Simulation summary

## UB2 (P6/mmm)
r2SCAN meta-GGA results
real part of the relative permittivity at 633 nm: -3.6
imaginary dielectric function ε2(633 nm): 40

## Lu1 N2 Y1 (R3̄m)
r2SCAN shifted to the HSE06 gap results
computed excess of the optical onset over the energy gap: 0.60 eV
photon energy at which the direct absorption coefficient reaches 10 μm⁻¹: 1.68 eV
direct absorption coefficient at 589 nm: 19 per μm
ideal solar cell efficiency for a 0.5 μm thick absorber with direct absorption only: 16.3 %

## MgFe4P12O36 (P1)
r2SCAN+U results
Js: 0.15 T
spin polarization P at the Fermi energy: -100 %

## Ca1 Co1 Ga5 (P4/mmm)
r2SCAN meta-GGA results
remark: metallic, and in good metals electrons carry most of the heat
ratio of bulk to shear moduli (K/G): 1.43
longitudinal acoustic velocity: 4.92 km s⁻¹
vt: 2.96 km s⁻¹
average speed of sound: 3.27 km s⁻¹
T_Debye: 378 K
glass limit of κ_lat: 0.91 W/(m K)

## S6 Sc2 Tl2 U1 (C2/m)
r2SCAN+rVV10 results
nearest-neighbour Sc–S distance: 2.59 Å
nearest-neighbour U–S distance: 2.69 Å
nearest-neighbour Tl–S distance: 3.16 Å

## C₉H₁₁NOS (P1̄)
r2SCAN+rVV10 results
enthalpy of formation: -0.1 eV per atom

## C12H8O2S (P21)
r2SCAN+rVV10 results
nearest-neighbour C–H distance: 1.08 Å
nearest-neighbour C–O distance: 1.21 Å
nearest-neighbour C–C distance: 1.37 Å
nearest-neighbour C–S distance: 1.71 Å

## Ni6 P1 Sc12 (Im3̄)
r2SCAN meta-GGA results
G: 31.6 GPa
elastic modulus (E): 83.9 GPa
Poisson coefficient: 0.33
crystallographic density Dx: 4.33 g/cm³
B: 81.9 GPa
A^U: 0.09

## Au1 Ir4 Ta5 (P4/mmm)
r2SCAN meta-GGA results
Drude plasma frequency: 6.33 eV
Fermi velocity vF (rms): 5.88 ×10⁵ m/s
product of resistivity and mean free path: 7.62 ×10⁻¹⁶ Ω m²
lowest free-carrier plasma energy: 5.09 eV
maximum plasma energy ħω_p: 6.86 eV
product of resistivity and electron mean free path along the most favourable axis: 6.27 ×10⁻¹⁶ Ω m²

## S4 Y3 (I4/mmm)
r2SCAN meta-GGA results
unscreened free-carrier plasma energy ħω_p: 3.67 eV
lowest bare plasma energy over all polarisations: 3.01 eV
lowest plasmon energy: 1.62 eV
width of the transparency window above the plasmon: 1.10 eV
opaque-surface solar absorptance α_sol: 62 %
daylight transmittance of a 10 nm film: 85 %

## YMg3Sn6 (P21/m)
r2SCAN meta-GGA results
Drude plasma frequency: 3.22 eV
Fermi velocity vF (rms): 5.28 ×10⁵ m/s
product of resistivity and mean free path: 27.0 ×10⁻¹⁶ Ω m²
lowest free-carrier plasma energy: 1.78 eV
maximum plasma energy ħω_p: 4.18 eV
product of resistivity and electron mean free path along the most favourable axis: 16.9 ×10⁻¹⁶ Ω m²

## As4 Sc3 Zr1 (Cmmm)
r2SCAN meta-GGA results
mean imaginary dielectric constant ε₂ due to interband transitions at wavelengths of 800 to 2500 nm: 7.9

## TiO₂-II
HSE06 hybrid DFT results
computed Eg: 4.2 eV
experimental value: TiO2 (Pbcn): band gap = 3.18 eV (powder, nanostructure, valence-loss EELS and UV-VIS diffuse reflectance)

## Au6InSn (I4/mmm)
r2SCAN meta-GGA results
nearest-neighbour Au–Au distance: 2.78 Å
nearest-neighbour Au–In distance: 2.80 Å
nearest-neighbour Au–Sn distance: 2.85 Å

## Pd9 Pt1 Sc2 (P4/mmm)
r2SCAN meta-GGA results
product of resistivity and electron mean free path along the least favourable axis: 27.4 ×10⁻¹⁶ Ω m²

## Be1 Eu1 O5 Sm2 (P2₁/c)
r2SCAN meta-GGA results
total magnetic moment without the Sm 4f contribution: 7 μB per formula unit
net magnetisation with the 4f moments on Sm omitted: 0.74 T